DFT results

Q: What does r2SCAN, from the optical spectrum give for CrTiTe4 (C2/m)?
A: The Drude plasma frequency is 3.02 eV.

Task: estimate the DFT-r2SCAN result for the Ho2AgO4 (111) surface (Cmce, orthorhombic).
Answer: surface energy σ 1.27 J/m2

Task: estimate the HSE06, on the structure from r2SCAN+rVV10, of the electrons alone, at long wavelengths result for Bi2TeSe2 (Pnma, orthorhombic).
Answer: optical birefringence from the HSE06 hybrid functional 0.974 and index of refraction calculated with HSE06 3.921

Task: estimate the optB88-vdW result for Fe2C (Pnnm, orthorhombic).
Answer: formation energy from the elements 0.02 eV per atom
In experiments on Fe2C (phase not stated), the formation enthalpy is 20.6 kJ/mol, or 0.0712 eV/atom (298 K).

Q: What does DFT-r2SCAN give for Mg2ZnTe3 (Cmc21, orthorhombic)?
A: The shear modulus is 16 GPa and the Young's modulus is 42 GPa.

Q: What does PBE0 give for Ag7Zr6F31 (R-3, rhombohedral)?
A: The calculated minimum direct band gap is 5.70 eV, the calculated band gap with SOC is 5.57 eV, the ρ is 5.59 g/cm³ and the energy relative to the most stable decomposition products is -4 meV/atom.

Q: What does DFT-r2SCAN give for Sc5SbS4 (Immm)?
A: The majority-minus-minority spin polarisation of the current is 0.00 %, the minimum plasma frequency over all directions is 3.52 eV, the intraband plasma frequency maximised over crystal directions is 5.34 eV, the resistivity–MFP product is 13.6 10⁻¹⁶ Ω m², the ρλ along the best axis is 10.9 10⁻¹⁶ Ω m² and the resistivity times electron mean free path along the axis where the product is largest is 21.9 10⁻¹⁶ Ω m².

Task: estimate the DFT-r2SCAN result for NiAs-type BeSe.
Answer: magnetic moment per atom 0.00 μ_B/atom

Q: What does DFT-r2SCAN give for the (010) surface of Sr3MgZn3 (Cmcm)?
A: The surface energy σ is 0.58 J/m2.

Q: What does r2SCAN+rVV10 give for Ca3SnTe4 (P4/mmm, tetragonal)?
A: The shear modulus is 27 GPa and the Young's modulus is 67 GPa.

Task: estimate the DFT-r2SCAN result for Cu3Cr3Te8 (R-3m, rhombohedral).
Answer: largest local moment 3.04 Bohr magnetons, magnetization 0.00 T, unsigned degree of spin polarisation at EF 0.00 % and energy advantage of parallel spin alignment over the best alternative arrangement -14 meV per magnetic atom

Q: What does DFT-r2SCAN give for the Sr2Sn (100) surface (Pnma, orthorhombic)?
A: The surface energy σ is 0.58 J/m2.

Task: estimate the Boltzmann equation in r2SCAN+rVV10 result for BiO2 (C2/c, monoclinic).
Answer: relative coherence contribution to the lattice thermal conductivity at 300 K (BTE, r2SCAN) 5.54 %, ratio of maximum to minimum directional lattice thermal conductivity at 300 K from the Boltzmann transport equation with the r2SCAN functional 1.73, minimum over directions of the lattice thermal conductivity κl at 300 K from r2SCAN Boltzmann transport 3.79 W m-1 K-1, average relative linewidth ⟨Γ/ω⟩ at 300 K from the r2SCAN phonon Boltzmann equation 2.03 %, direction-averaged lattice contribution to the thermal conductivity at 300 K from Boltzmann transport theory at the r2SCAN level 4.92 W m-1 K-1 and direction-averaged lattice thermal conductivity κL for 20 nm grains at 300 K from dispersion-corrected r2SCAN 2.45 W m-1 K-1

Q: What does DFT-HSE06 give for Cd8TeSe7 (F-43m)?
A: The calculated band gap with SOC is 1.17 eV, the ρ is 5.52 g/cm³ and the energy relative to the most stable decomposition products is 9 meV/atom.

Q: What does Boltzmann equation in r2SCAN+rVV10 give for Sn2O3 (R-3, rhombohedral)?
A: The relative coherence contribution to the lattice thermal conductivity at 300 K (BTE, r2SCAN) is 1.00 %, the mode-averaged phonon linewidth normalized by frequency at 300 K in r2SCAN with van der Waals corrections is 1.1 % and the direction-averaged lattice contribution to the thermal conductivity at 300 K from Boltzmann transport theory at the r2SCAN level is 19.53 W m-1 K-1.

Q: What does DFT-r2SCAN give for the Co3Al2B2 (101) surface (P2/m, monoclinic)?
A: The surface energy σ is 2.08 J/m2.

Q: What does derived from AMSET without the carriers' screening of phonons (r2SCAN's bands fitted to HSE06's, with spin-orbit coupling), and from the phonons' Boltzmann equation (r2SCAN) give for CdSnO3 (Pnma, orthorhombic)?
A: The dimensionless figure of merit at 900 K, optimised over electron concentration, with the phonon thermal conductivity scaled from 300 K is 0.134.

Q: What does DFT-r2SCAN give for La2CrO6 (C2/c, monoclinic)?
A: The maximum directional lattice thermal conductivity at 300 K from the Boltzmann transport equation with r2SCAN is 2.62 W m-1 K-1.

Q: What does DFT-r2SCAN give for the Ba10Ge7O3 (10-10) surface (P-6m2, hexagonal)?
A: The surface energy σ is 0.43 J/m2.

Q: What does DFT-r2SCAN give for HoMn2Ge2 (I4/mmm, tetragonal) (remark: 4f moments left out)?
A: The magnetic moment per atom is 0.00 μ_B/atom.

Task: estimate the DFT-r2SCAN result for KH (Fm-3m, cubic).
Answer: bulk modulus 15 GPa
As measured, KH (Fm-3m) has a bulk modulus of 15.6 GPa (powder, high-pressure X-ray diffraction).

Q: What does AMSET without the carriers' screening of phonons (r2SCAN's bands fitted to HSE06's, with spin-orbit coupling) give for wurtzite LaN?
A: The ratio of POP to total scattering rate for holes in the pristine crystal at T = 600 K is 84 %, the best-to-worst-axis S²σ ratio at 600 K from AMSET, at the hole concentration that maximises the best-axis S²σ is 1.1, the AMSET best-axis power factor S²σ at optimal hole doping at 600 K is 8.3 μW/(cm K²), the AMSET electrical conductivity at 600 K for a hole concentration of 10¹⁹ cm⁻³ is 7 S/cm and the hole mobility at p = 10¹⁹ cm⁻³ and 600 K (AMSET) is 5 cm² V⁻¹ s⁻¹.

Task: estimate the r2SCAN+U result for BaCuCdF7 (P21/c, monoclinic) (remark: without scattering by spins).
Answer: r2SCAN+U phonon thermal conductivity in the a direction at 300 K from Boltzmann transport theory 1.04 W m-1 K-1, r2SCAN+U phonon thermal conductivity in the b direction at 300 K from the Boltzmann transport equation 1.17 W m-1 K-1, r²SCAN+U Boltzmann transport lattice thermal conductivity κ_lat along [001] at 300 K 1.07 W m-1 K-1, maximum directional κL at 300 K from the r2SCAN+U phonon Boltzmann transport equation 1.17 W m-1 K-1 and average κL at 300 K without isotope scattering (r2SCAN+U, phonon BTE) 1.09 W m-1 K-1

Q: What does DFT-r2SCAN give for Mg6GaGe2 (Immm, orthorhombic)?
A: The mean atomic volume is 21.7 Å³ per atom.

Q: What does r2SCAN+rVV10 give for the (11-20) surface of wurtzite GaP (P63mc)?
A: The surface energy σ is 0.95 J/m2.
In the lab, GaP (zinc-blende, F-43m) shows a surface energy of 1.9 J/m² ((110) face).

Task: estimate the DFT-HSE06 result for Zn2SiO4-II.
Answer: magnetic moment per atom 0.00 μ_B/atom

Task: estimate the DFT-r2SCAN result for SrCaPt (P21/c, monoclinic).
Answer: ρ 5.90 g/cm³, energy relative to the most stable decomposition products 47 meV/atom, cohesive energy 3.91 eV per atom and electronic density of states at the Fermi level N(EF) 0.41 per eV per atom

Q: What does DFT-HSE06 give for Ga2GeO5 (Pnnm)?
A: The calculated minimum direct band gap is 4.48 eV.

Task: estimate the DFT-r2SCAN result for TiGaSi (Cmcm, orthorhombic).
Answer: ρ 5.40 g/cm³, energy relative to the most stable decomposition products 26 meV/atom, cohesive energy 4.57 eV per atom and electronic density of states at the Fermi level N(EF) 0.50 per eV per atom

Q: What does DFT-r2SCAN give for Ca3NbO6 (Cmc21, orthorhombic)?
A: The magnetic moment per atom is 0.00 μ_B/atom.

Task: estimate the r2SCAN+U result for Zn3MnFe8O16 (P-4m2).
Answer: magnetic moment per atom 0.00 μ_B/atom

Task: estimate the DFT-r2SCAN result for the (100) surface of AgGaO2 (Pna21).
Answer: surface energy σ 0.99 J/m2